Simulation summary

1. SiBr3 in #148: PBEsol+D3 volume 31.5 Å³/atom [experiment: SiBr3 (C2/m): volume = 33.76 Å³/atom (173 K, diffraction)]
2. InScO3 in #10: GAM volume 20.5 Å³/atom
3. Al6CrHf in #123, spins 120° spiral: GGA-PBEsol volume 15.5 Å³/atom
4. Fr3CuAg2Sb2 in C2/m: GGA-PBEsol volume 36.2 Å³/atom
5. Mg4SiGe3P2As6 in #1, +1.5% uniaxial strain along [001]: r²SCAN volume 23.7 Å³/atom
6. WV2Si6 in #21, +1% uniaxial strain along [001]: r²SCAN volume 12.9 Å³/atom
7. LuPdAl in Pnma: PET-OMAD-S (machine-learned potential) volume 18.6 Å³/atom
8. Ag7Cu in Fmmm: HSE12s volume 17.2 Å³/atom
9. Sb4SeTe5 in Imm2: SevenNet-l3i5 (machine-learned potential) volume 31.5 Å³/atom
10. FeRu2V5 in #139, -2% uniaxial strain along [001]: MACE-MPA-0 (machine-learned potential) volume 13.0 Å³/atom
11. W3TaSSe7 in #8: r2SCAN+D3(BJ) volume 20.6 Å³/atom
12. Pd2NiLa3Mg3 in #189, -1% biaxial strain in the (10-10) plane: GGA-PBEsol volume 22.4 Å³/atom